Calculations on ZrTe3O8 (Ia-3) with r2SCAN+D3 yield an enthalpy of formation of -1.78 eV atom⁻¹.
Calculations on celestine (SrSO4) (Pnma) with DFT-HSE06 yield an enthalpy of formation of -2.32 eV atom⁻¹. As measured, it has a formation enthalpy of -1453.1 kJ/mol (298 K).
Calculations on TlTiO(PO4) (Pna21) with revPBE+D3 (remark: D3 may have made this false) yield an enthalpy of formation of -2.28 eV atom⁻¹.
Calculations on HfRh (Pm-3m) with MS2 yield an enthalpy of formation of -0.81 eV atom⁻¹. Experiment gives it a formation enthalpy of -191.6 kJ/mol (experimental value quoted from Topor and Kleppa).
With RPA, we obtain for monoclinic KClO$_{3}$ (P2$_{1}$/m, No. 11) (geometry optimized with r2SCAN) an enthalpy of formation of -0.74 eV atom⁻¹. In experiments on KClO3 (P21/m), the formation enthalpy is -397.73 kJ/mol, or -0.82444 eV/atom (298.15 K).
Calculations on USi$_{2}$ (I4$_{1}$/amd, No. 141) with revPBE yield an enthalpy of formation of -0.35 eV atom⁻¹. Experimentally, it has a formation enthalpy of -131 kJ/mol (direct-reaction calorimetry).
With PET-OMat (a learned potential that was trained on PBE), at its own relaxed structure and not DFT's, we obtain for ErPt$_{2}$ (Fd-3m, No. 227) an enthalpy of formation of -1.12 eV atom⁻¹. Experiment gives it a formation enthalpy of -323.3 kJ/mol (powder, direct synthesis calorimetry).
With PBE0, we obtain for cubic BaSnO$_{3}$ an enthalpy of formation of -2.28 eV atom⁻¹.
Calculations on Er$_{3}$Al$_{5}$O$_{12}$ garnet with r2SCANh yield an enthalpy of formation of -3.65 eV atom⁻¹.
With rev-vdW-DF2, we obtain for Na2Ti3O7 (P21/m) an enthalpy of formation of -2.93 eV atom⁻¹. When it is measured, the formation enthalpy is -3489.5 kJ/mol, or -3.0138 eV/atom (298 K).
With r2SCAN0, we obtain for BaHgSe$_{2}$ (Pmc2$_{1}$, No. 26) an enthalpy of formation of -1.47 eV atom⁻¹.
With PBE0, we obtain for orthorhombic TmFeO$_{3}$ an enthalpy of formation of -2.81 eV atom⁻¹.
Calculations on Th7Rh3 (P63mc) with revPBE yield an enthalpy of formation of -0.58 eV atom⁻¹. As measured, it has a formation enthalpy of -757.3 kJ/mol (hexagonal, 298 K).
Calculations on skutterudite RhAs$_{3}$ with BLYP yield an enthalpy of formation of -0.32 eV atom⁻¹.
With DFT-PBEsol, we obtain for Sr$_{2}$SnSe$_{5}$ (P2$_{1}$2$_{1}$2, No. 18) an enthalpy of formation of -1.20 eV atom⁻¹.
Calculations on rock salt YN with MS2 yield an enthalpy of formation of -1.81 eV atom⁻¹. In experiments on it, the formation enthalpy is -1.551 eV/atom (cubic, 298 K).
Calculations on beta-SeCl$_{4}$ with LAK yield an enthalpy of formation of -0.49 eV atom⁻¹. As measured, it has a formation enthalpy of -183.3 kJ/mol (298 K).
Calculations on ThSi2 (P6/mmm) with r2SCAN-L yield an enthalpy of formation of -0.58 eV atom⁻¹. Measurements on it find a formation enthalpy of -174.1 kJ/mol (hexagonal, 298 K).
Calculations on C15 YFe2 (Fd-3m) with vdW-DF2 yield an enthalpy of formation of -0.13 eV atom⁻¹.
Calculations on Na3AlF6 (P21/c) with vdW-DF2 yield an enthalpy of formation of -3.44 eV atom⁻¹. Measurements on it find a formation enthalpy of -3284 kJ/mol, or -3.404 eV/atom (cryolite, 298 K).
Calculations on Cs2AgInCl6 double perovskite (Fm-3m) with DFT-PBE yield an enthalpy of formation of -1.43 eV atom⁻¹.
With DFT-PBE, we obtain for beta-FeB (Pnma, No. 62) an enthalpy of formation of -0.38 eV atom⁻¹. When it is measured, the formation enthalpy is -17 kcal/mol (298 K).
With PBE+D3, we obtain for Th3P4-type La$_{3}$Se$_{4}$ an enthalpy of formation of -2.08 eV atom⁻¹. Experimentally, La3Se4 (I-43d) has a formation enthalpy of -1340 kJ/mol (298 K).
Calculations on CsCdInTe3 (C2/c) with vdW-DF-cx yield an enthalpy of formation of -0.60 eV atom⁻¹.